DFT results

| Formula | Symmetry | System | Method | Cell volume per atom [Å3/atom] | experiment |
|---|---|---|---|---|---|
| rhombohedral Al2 O6 Pb1 Zr1 | R3 | - | DFT-PBEsol | 10.7 | - |
| tetragonal S2 Se2 Sn1 Zr1 | P-4 | at a pressure of 6 GPa | rSCAN | 24.9 | - |
| orthorhombic Ge1 N1 Zr3 | Cmcm | - | vdW-DF2 | 18.0 | - |
| trigonal Al3 Ga3 N4 P2 | P3m1 | - | DFT-r2SCAN | 13.6 | - |
| tetragonal Ge2 Np1 Ru2 | I4/mmm | - | SevenNet-l3i5 (machine-learned potential) | 17.9 | - |
| half-Heusler ZrNiSn | F-43m | - | SevenNet-0 (machine-learned potential) | 19.5 | volume 19.04 Å³/atom (diffraction) |
| rhombohedral Bi2 Cd1 K2 Rb2 | R-3m | +1% biaxial strain parallel to (10-10) | DFT-r2SCAN | 50.1 | - |
| tetragonal Cs2 F4 Hf1 I2 | I4/mmm | - | DFT-r2SCAN | 33.7 | - |